{"formula": "La2Ag2O5", "sg": "#12", "case": "under 4 GPa pressure", "xc": "DFT-r2SCAN", "computed E_g [eV]": 0.00}
{"formula": "BeCu2SnTe4", "sg": "#82", "case": "-0.8% [100] uniaxial strain", "xc": "DFT-HSE06", "computed E_g [eV]": 0.86}
{"formula": "PdCu3", "sg": "#194", "xc": "HSEsol", "computed E_g [eV]": 0.00, "observed": "PdCu3 (Fm-3m): band gap = 0 eV (a metal, no gap)"}
{"formula": "ordered Mg0.5Hg0.5S", "sg": "#160", "xc": "evGW@r2SCAN", "computed E_g [eV]": 1.97}
{"formula": "antifluorite magnesium germanide", "sg": "#225", "xc": "OFR2", "computed E_g [eV]": 0.30, "observed": "band gap = 0.54 eV (antifluorite, 298 K)"}
{"formula": "PtAl3", "sg": "P-3m1", "case": "on the lattice of CuAl3", "xc": "M06-SX", "computed E_g [eV]": 0.00}
{"formula": "Tl2SeSO5", "sg": "#1", "case": "lattice fixed to that of Cs2SeSO5", "xc": "DFT (LDA)", "computed E_g [eV]": 3.22}
{"formula": "Li2TaBiO6", "sg": "#146", "case": "biaxial ε_∥ = +0.5%, (0001) plane", "xc": "DFT-r2SCAN", "computed E_g [eV]": 2.10}
{"formula": "BaSrCu2As2", "sg": "#164", "xc": "DFT (LDA)", "computed E_g [eV]": 0.00}
{"formula": "Zr2NbC2N", "sg": "#164", "xc": "AM05", "computed E_g [eV]": 0.00}
{"formula": "SnSb2S2Te2", "sg": "#160", "xc": "sX-LDA", "remark": "doubtful: the gap is so narrow that the bands may be crossed or inverted", "computed E_g [eV]": 0.08}
{"formula": "titanium(II) sulfide", "sg": "#194", "case": "+3% shear deformation between [11-20] and [1-100]", "xc": "DFT (LDA)", "computed E_g [eV]": 0.00}
{"formula": "La3YO8", "sg": "#8", "xc": "mBJ", "computed E_g [eV]": 4.02}
{"formula": "PbSiC", "sg": "#44", "xc": "DFT-HSE06", "computed E_g [eV]": 0.00}
{"formula": "ferroelectric sodium nitrite", "case": "under 10 GPa pressure", "xc": "PBEsol+D3", "computed E_g [eV]": 1.90, "observed": "NaNO2 (Imm2) at ambient pressure: optical gap = 3.14 eV (293.15 K, optical absorption edge)"}
{"formula": "Ca2Cu2Ge2C", "sg": "#12", "xc": "DFT-PBEsol", "computed E_g [eV]": 0.00}